First-principles data

Within r2SCAN, hexagonal CHfTi2 (space group P63/mmc, hexagonal) is found to have a V/N of 15.3 Å³ per atom.
Within LDA, tetragonal Ag2Au5Mn (space group I4/mmm, tetragonal) is found to have a magnetic moment per atom of 0.53 μ_B/atom.
tetragonal Pt2YZr (space group P4/mmm, tetragonal) was studied in MS2 (remark: doubtful: it includes the strain energy of another functional's geometry), where its E_f equals -1.03 eV atom⁻¹.
Within r2SCAN+rVV10, triclinic C18H12CuS12 (space group P-1, triclinic) is found to have a V/N of 12.4 Å³ per atom. Experimentally, it has a volume of 12.90 Å³/atom (293 K, diffraction).